First-principles data

With LDA, we obtain for Hf$_3$Mo$_2$Ga$_3$ (P6$_3$/mcm, no. 193) a formation energy of -0.5 eV/atom.

With MACE-MPA-0+D3(BJ) (machine-learned potential), we obtain for beta-InGaO$_3$ an average volume per atom of 13 Å³/atom. Measurements on InGaO3 (P63/mmc) find a volume of 11.42 Å³/atom (diffraction).

With PBEsol, we obtain for MgPbO2 (P4/nmm) (-1.6% uniaxial strain along [001]) an a of 3.981 Å, a unit cell dimension c of 8.958 Å, a density of 6.163 g/cm^3, a mean nearest-neighbour (NN) spacing of 2.155 Å, a minimum first-shell distance around Mg of 1.991 Å and a maximum first-shell bond length around magnesium of 1.991 Å.

With PET-OMat-S (machine-learned potential), we obtain for YSc$_2$In$_2$N$_5$ (R3m, no. 160) (R3m order with 12% unlike pairs) a speed of sound (shear waves, polycrystal) of 3.995 km/s and a Debye temperature from elastic wave velocities of 565.5 K.

With PBEsol, we obtain for rock-salt scandium(III) nitride (Fm$\bar{3}$m, no. 225) a density of 4.377 g/cm^3, a mean nearest-neighbour (NN) spacing of 2.236 Å, an a of 4.473 Å and an average Sc-site bond length (6 nearest neighbors) of 2.236 Å. In experiments on ScN (Fm-3m), the density is 4.34 g/cm³ (NaCl type, 298 K) and a = 4.502 Å (rocksalt).

Calculations on Cd$_2$TeSe (P$\bar{4}$m2, no. 115) (-3.6% biaxial strain in the (110) plane) with PBEsol yield a hole eff. mass (directional harmonic avg.) of 0.108 mₑ, an E(ε) − E(0) of 11.87 meV per atom and an average in-plane normal stress (+ tensile, − compressive) of -1.654 GPa.

With rigid-ion Morse (force field), we obtain for 2H-copper scandium oxide (-3% biaxial strain in the (0001) plane) an average volume per atom of 12 Å³/atom. In the lab, unstrained CuScO2 (P63/mmc) shows a volume of 12.78 Å³/atom (11 K, diffraction).

Calculations on SmLa (Pm$\bar{3}$m, no. 221) with PBE yield a density of states within about 0.2 eV of the Fermi energy of 4.865 states/eV per atom, a mean Fermi speed of 1.107 10⁵ m/s, a near-E$_F$ spin polarization of 80.18 % and a largest on-site spin moment of 5.797 Bohr magnetons.

With PBEsol, we obtain for Fe$_2$Co$_5$Pt$_3$ (P3m1, no. 156) a density of states within about 0.2 eV of the Fermi energy of 1.154 states/eV per atom, a near-E$_F$ spin polarization of -56.17 % and a largest on-site spin moment of 2.522 Bohr magnetons.

With PET-MAD-S 1.6 (machine-learned potential), we obtain for spinel cadmium indium selenide an average volume per atom of 27 Å³/atom.

Calculations on a 2D sheet of ReSSe (on the lattice of WSSe) with PBE (remark: doubtful) yield a WF of 4.2 eV.

With PET-OMAD-S (machine-learned potential), we obtain for SbGa$_2$P$_2$As (Imm2, no. 44) (-2% biaxial strain in the (100) plane) an E(ε) − E(0) of 7.308 meV per atom and an average in-plane normal stress (+ tensile, − compressive) of -2.661 GPa.

Calculations on SrAl$_2$Te$_4$ (I422, no. 97) with PET-OMat-S (machine-learned potential) yield a G$_{Hill}$ of 13.54 GPa, a Young's modulus (Voigt–Reuss–Hill average) of 33.88 GPa, a C11 of 30.72 GPa, a C12 of 18.18 GPa, a C13 of 12.51 GPa and a C33 of 61.68 GPa.

Calculations on Janus MoSSe (P3m1) (on the lattice of GeSSe) with r2SCAN+rVV10 (remark: doubtful) yield a density of states within about 0.2 eV of the Fermi energy of 0.400 states/eV per atom.

With LDA, we obtain for Ca$_2$TiMnO$_6$ (P4/mmm, no. 123) (at 4 GPa) (remark: not the ground state) a largest on-site spin moment of 2.451 Bohr magnetons.

Calculations on Ga$_7$AlN$_8$ (P3m1, no. 156) (-2% biaxial strain in the (0001) plane) with MACE-MPA-0 (machine-learned potential) yield an E(ε) − E(0) of 11.83 meV per atom and an average in-plane normal stress (+ tensile, − compressive) of -8.490 GPa.

Calculations on MnGeO$_4$ (Cmmm, no. 65) with LAK (remark: not the ground state; doubtful: it includes the strain energy of another functional's geometry) yield a formation energy of -2.0 eV/atom.

Calculations on Ru$_2$CoNiAl$_4$ (R$\bar{3}$m, no. 166) (+1.2% uniaxial strain along [0001]) with PET-OMat-S (machine-learned potential) yield an average volume per atom of 13 Å³/atom.

Calculations on MoZrN2 (Pnnm) (on the lattice of MoRuN2) with PBEsol yield a calculated band gap of 0.0 eV.

Calculations on TiGeSi (F222, no. 22) with PBE yield an a of 4.940 Å, a cell length b of 8.462 Å, a unit cell dimension c of 8.705 Å, a density of 5.424 g/cm^3 and a mean nearest-neighbour (NN) spacing of 2.599 Å.

With r2SCAN, we obtain for Ca$_5$Ga$_2$As$_6$ (Pbam, no. 55) a maximum first-shell bond length around gallium of 2.683 Å.

With LDA, we obtain for Zr$_3$TiO$_8$ (Pmm2, no. 25) a calculated band gap of 2.7 eV.

Calculations on IrRhAg$_6$ (P$\bar{6}$m2, no. 187) with PET-OMAD-S (machine-learned potential) yield a C44 of 46.20 GPa, a VRH Poisson's ratio of 0.347, a polycrystalline P-wave velocity of 4.176 km/s, a speed of sound (shear waves, polycrystal) of 2.022 km/s and a Debye temperature from elastic wave velocities of 269.3 K.

With B3LYP, we obtain for TiSi$_5$N$_8$ (I$\bar{4}$, no. 82) a calculated direct gap E$_g$,dir of 4.563 eV.

Calculations on BaFCl (P4/nmm, no. 129) with AM05 yield an average volume per atom of 23 Å³/atom. Measurements on it find a volume of 23.56 Å³/atom (diffraction).

Calculations on L12 Pt$_3$Sn with revPBE yield an average volume per atom of 17 Å³/atom. When it is measured, the volume is 16.00 Å³/atom (diffraction).

Calculations on W2MoN3 (P-6m2) (+2% biaxial strain in the (0001) plane, other dimensions held) with PBEsol yield a mean nearest-neighbour (NN) spacing of 2.178 Å, a minimum first-shell distance around W of 2.153 Å and a maximum first-shell bond length around tungsten of 2.205 Å.

With r2SCAN, we obtain for Mg4Zn3O7 (R-3m) (+3% uniaxial strain along [1-100]) a m$_e$* of 0.38 mₑ.

Calculations on rock-salt indium mononitride (+1.6% uniaxial strain along [001], other dimensions held) with PBE (remark: without LO-TO splitting) yield a highest phonon wavenumber at q = 0 (without LO–TO splitting) of 254 1/cm. Measurements on InN (F-43m) find a highest zone-centre phonon of 457 cm⁻¹ (film, Raman scattering).

With PBEsol, we obtain for a sheet of MgCdCl4 (+1% uniaxial strain in its plane, at right angles to a shortest lattice vector) an E(ε) − E(0) of 0.343 meV per atom and a uniaxial stress (tension positive) of 0.299 N/m.

With PBEsol+D3(BJ), we obtain for AuTeI (P2$_1$/c, no. 14) a calculated band gap of 0.9 eV. As measured, it has an optical gap of 0.9 eV (approximate value, spectral reflectance).

With PBE, we obtain for Na$_4$ZrCO$_6$ (C2, no. 5) (+1.5% biaxial strain in the (010) plane) an E(ε) − E(0) of 0.735 meV per atom and an average in-plane normal stress (+ tensile, − compressive) of 0.643 GPa.